KLuInF₇ in Amm2 by r2SCAN -> formation enthalpy -3.51 eV atom⁻¹
HfZr₂Au in P4₂/mmc by r2SCAN -> magnetic moment 0.00 μB per atom
ScAl₂N₃ in R3m by r2SCAN+rVV10 -> magnetic moment 0.00 μB per atom
BaLa₂ZnO₅ in I4/mcm by r2SCAN -> optical dielectric constant 4.46, min. optical phonon freq. 66 cm⁻¹, maximum phonon frequency ω_max 626 cm⁻¹
Ag3O2 in Immm, wavelength: 633, thickness: 10 by PBEsol, for the best-conducting or the mean polarisation -> lowest plasmon excitation energy (polarization-averaged or polarized along the best-conducting direction) 4.40 eV
Nb₂Pt₃Sn₃ in Imm2 by r2SCAN -> volume per atom 22.6 Å^3/atom
Ba₂CaTi₃O₉ in Pmm2 by HSE06 -> calculated bandgap energy 3.47 eV
silver tetrafluoroaurate in C2/m by r2SCAN -> mass density 6.93 g/cm³, energy relative to the most stable decomposition products 16 meV atom⁻¹, cohesive energy (E_coh) 2.91 eV atom⁻¹
LiYP₂S₆ in P3̄1c by r2SCAN+D4 -> calculated bandgap energy 2.62 eV
LiMgPd₂ in Fm3̄m by r2SCAN -> formation enthalpy -0.59 eV atom⁻¹
KPS in P1̄ by HSE06 (remark: without LO-TO splitting) -> ω_max(Γ) 1316 cm⁻¹
RbSn₂(PO₄)₃ in R3̄c by r2SCAN -> mass density 4.02 g/cm³, cohesive energy (E_coh) 5.14 eV atom⁻¹; vs measured: RbSn2(PO4)3 (NASICON type, R-3): density 4.187 g/cm³ (single crystal, 298 K, X-ray density, single-crystal X-ray diffraction)
CaGe₂As₂S₂ in P3̄m1 by r2SCAN+rVV10 -> formation enthalpy -0.77 eV atom⁻¹
Li₃Ga₈ in Immm by PBE -> magnetic moment 0.00 μB per atom
bismuth(III) selenide in Immm by r2SCAN+rVV10 -> volume per atom 30.4 Å^3/atom; vs measured: Bi2Se3 (R-3m): volume 28.38 Å³/atom (diffraction)
TlBiCl₄ in P2/c by r2SCAN+rVV10 -> min ω_opt(Γ) 29 cm⁻¹, highest Γ-point phonon frequency including LO–TO splitting 289 cm⁻¹, mean wavenumber of the polar vibrational modes 68 cm⁻¹
NiSi₃P₄ in P4̄3m by HSE06 -> calculated smallest direct band-gap energy E_g,dir 1.25 eV
ThIrP in P6̄m2 by r2SCAN -> mass density 12.64 g/cm³, energy relative to the most stable decomposition products 25 meV atom⁻¹, cohesive energy (E_coh) 6.86 eV atom⁻¹, DOS at E_F 0.49 per eV per atom
Ba₂Zr₂O₅ in P4/mmm by r2SCAN -> volume per atom 16.5 Å^3/atom
NaLi2Zn3P3 in Imm2 by r2SCAN+rVV10 -> magnetic moment 0.00 μB per atom
SrHgS₂ in R3̄m by r2SCAN -> mass density 4.32 g/cm³, energy relative to the most stable decomposition products 67 meV atom⁻¹, cohesive energy (E_coh) 3.34 eV atom⁻¹
Ba2ThPoO6 in R-3 by r2SCAN, averaged at 300 K -> average hole effective mass 0.65 m_e
CaNi₃Zn₂ in P6/mmm by PBEsol -> electrical resistivity due to phonon scattering at 300 K along the least resistive direction 5.03 uOhm cm, resistivity anisotropy ρ_max/ρ_min 4.96, Ziman resistivity ρ_e-ph at T = 77 K 1.73 uOhm cm, phonon-limited temperature coefficient of resistivity α (300 K) 0.36 % per K, Drude relaxation time at 300 K 20.5 fs, DFT-PBEsol intraband plasma frequency 4.70 eV
Ba₂NbO₂F₃ in I4̄m2, wavelength: 633, thickness: 10 by r2SCAN+rVV10, for the best-conducting or the mean polarisation -> lowest plasmon excitation energy (polarization-averaged or polarized along the best-conducting direction) 0.85 eV, interband onset energy (interband ε₂ = 1, best-conducting or average polarisation) 0.81 eV